A 2D sheet of C in Fmmm (4-layer slab) was studied in DFT (LDA), where its energy of cleavage equals 0.12 J/m2.

Within HSE03, a neutral vacant S site (Va_{S}) in CuGaSSe in Cc (+0.75% biaxial strain in the (001) plane ({001} in the parent tetragonal cell), 32-atom supercell) is found to have a theoretical largest energy gap near the Fermi level of 1.314 eV and a theoretical energy gap between occupied and unoccupied states of 1.314 eV. As measured, undoped CuGaSSe (I-42d) has a band gap of 2.08 eV (experimental value quoted from Samanta).

Within PBE+D3(BJ), a 2D sheet of W2MoS6 in Cm (2-layer slab) (remark: doubtful) is found to have an EA of 3.93 eV.

Within PBE+D3(BJ), a sheet of NbSnS2Se2 in Cm (1 layer) is found to have an energy of cleavage of 0.43 J/m2.